First-principles data

DFT (r2SCAN) run on GeSi3 [R3m], +0.8% biaxial strain in the (0001) plane finished: strain along the (0001) plane normal = -0.300 %
hybrid DFT (HSE06) run on β-cristobalite SiO2 [I-42d], +1.5% biaxial strain in the (110) plane finished: average volume per atom = 15.8 Å³/atom; vs measured: unstrained SiO2 (P3221): volume = 12.57 Å³/atom (diffraction)
hybrid DFT (HSE06) run on Zn6S3Se2Te [P3m1], -0.75% biaxial strain in the (0001) plane finished: average volume per atom = 22.2 Å³/atom
HSE12s run on ZrSnNi4 [F-43m], at 2.5 GPa finished: average volume per atom = 13.2 Å³/atom
PET-MAD-S 1.6 (machine-learned potential) run on Cd2HgZnSe3S [Pmm2], -1.2% biaxial strain in the (001) plane finished: softest optical mode frequency at q = 0 (negative if unstable) = 21.02 1/cm
hybrid DFT (HSE06) run on Sr3Ca3CoCu2Al3 [Cm], at 0.5 GPa finished: computed band gap = 0.00 eV
DFT (LDA) run on Hf2Ag [I4/mmm] finished: computed band gap = 0.00 eV
hybrid DFT (HSE06) run on RhAlF6 [R-3] finished: formation energy = -2.74 eV per atom
DFT (PBEsol) run on CaCdZn2S4 [Amm2] (remark: without LO-TO splitting) finished: highest optical phonon frequency at Γ = 322 1/cm
DFT (PBEsol) run on YTaN2O [Pmc2_1] finished: computed band gap = 1.37 eV; vs measured: YTaN2O (alloy, Pnma): band gap = 2.1 eV (diffuse reflectance)
hybrid DFT (HSE06) run on V2Ag5Au3 [Amm2] finished: average volume per atom = 17.6 Å³/atom
hybrid DFT (HSE06) run on SrYGa2 [Amm2], on the lattice of SrCaGa2 finished: DOS within ~0.2 eV of EF = 0.517 states/eV per atom, mean carrier speed at the Fermi energy = 4.375 10⁵ m/s
DFT (PBEsol) run on MoSSe [Pnma] finished: DOS within ~0.4 eV of EF = 0.420 states/eV per atom, GH = 73.24 GPa, Young's modulus E in the Hill approximation = 183.6 GPa, Poisson's ratio (Hill) = 0.253, vL (polycrystal) = 5.720 km s⁻¹, transverse wave speed cT in a polycrystalline solid = 3.289 km s⁻¹
PET-MAD-S 1.6 (machine-learned potential) run on La2Rh [R-3m], -0.8% biaxial strain in the (0001) plane finished: softest optical mode frequency at q = 0 (negative if unstable) = 72.01 1/cm
optB88-vdW run on AgZnSO4F [C2/c] (remark: doubtful) finished: hole effective mass mh* harmonically averaged over directions = 6.115 m0
DFT (r2SCAN) run on alpha-GeTe [R3m], +0.5% uniaxial strain along [1-100] finished: softest optical mode frequency at q = 0 (negative if unstable) = 102.7 1/cm